First-principles data

LaCoGa4 (Pmma) by DFT-PBE => maximum atom-resolved spin moment 0.000 μB
BaMn2As2 (I4/mmm), +1% biaxial strain in the (001) plane by DFT-PBEsol => maximum atom-resolved spin moment 3.247 μB, strain energy 1.148 meV per atom, average in-plane normal stress (+ tensile, − compressive) 0.940 GPa; vs observed: unstrained BaMn2As2 (tetragonal ThCr2Si2-type, I4/mmm): ordered moment = 3.88 μB (for Mn, 10 K, neutron powder diffraction)
CdMnTe2 (Pmmm), +3.6% shear strain between [010] and [100] by DFT-PBEsol => maximum atom-resolved spin moment 3.992 μB, strain energy 4.244 meV per atom, τ_shear 1.524 GPa
PbMnI4 (R-3m), -0.5% biaxial strain in the (0001) plane by PBE+D3(BJ) => maximum atom-resolved spin moment 4.466 μB, strain energy 0.236 meV per atom, average in-plane normal stress (+ tensile, − compressive) -0.212 GPa
Fe5Co4Ni (R-3m) by DFT-PBEsol => maximum atom-resolved spin moment 2.685 μB
Tl5VO4 (Pmn21) by PBE+U => maximum atom-resolved spin moment 0.000 μB
KLaRu2O6 (P4/mmm) by DFT-PBE (remark: doubtful) => maximum atom-resolved spin moment 0.175 μB
SrCr2P2 (Cccm) by DFT-PBE => maximum atom-resolved spin moment 2.690 μB
MnZrO3 (R-3) by DFT-PBE => maximum atom-resolved spin moment 4.017 μB
CdFeSi2O6 (C2/c) by PBE+U => maximum atom-resolved spin moment 3.760 μB
tetragonal La4Ni3O10 by DFT-PBEsol (remark: doubtful) => maximum atom-resolved spin moment 0.244 μB
EuSr3Ta2O9 (P-3m1) by PBE+U => maximum atom-resolved spin moment 6.690 μB
CrN (I4/mmm), -1% biaxial strain in the (001) plane by DFT (LDA) => maximum atom-resolved spin moment 1.962 μB; vs observed: unstrained CrN (phase not stated): ordered moment = 2.4 μB (for Cr, 77 K)
V9Re4As (P63/mmc) by DFT-PBE => maximum atom-resolved spin moment 0.000 μB
KNaFeF4 (I4mm), -2% uniaxial strain along [001] by DFT-PBEsol => maximum atom-resolved spin moment 3.216 μB, strain energy 1.477 meV per atom, axial stress under uniaxial loading (tensile positive) -1.628 GPa
CsFeMnO4 (Cm) by PBE+U => maximum atom-resolved spin moment 4.200 μB
Na2CaFeF7 (Ima2) by PBE+U => maximum atom-resolved spin moment 4.440 μB
AgCrSSe (R3m), at 3 GPa by DFT-PBE => maximum atom-resolved spin moment 2.724 μB
K2AgFeF6 (Fm-3m), -2% uniaxial strain along [111] by DFT-PBE (remark: not the ground state) => maximum atom-resolved spin moment 4.093 μB, strain energy 0.859 meV per atom, axial stress under uniaxial loading (tensile positive) -0.542 GPa
CdCo3O4 (P3m1) by PW91 (remark: not the ground state) => maximum atom-resolved spin moment 2.616 μB
KCoF3 (P4/mmm), at 6 GPa by SCAN => maximum atom-resolved spin moment 2.667 μB; vs observed: KCoF3 (P4/mmm) at ambient pressure: ordered moment = 3.33 μB (powder, for Co, neutron diffraction)
Cs2MoNaF6 (Fm-3m), -1.2% biaxial strain in the (111) plane by DFT-PBE => maximum atom-resolved spin moment 1.700 μB, strain energy 1.109 meV per atom, average in-plane normal stress (+ tensile, − compressive) -0.823 GPa
CdMn3Te4 (P-3m1), at 3 GPa by DFT-PBE => maximum atom-resolved spin moment 3.901 μB
CaCu3Cr4O12 (Im-3) by DFT-r2SCAN => maximum atom-resolved spin moment 2.570 μB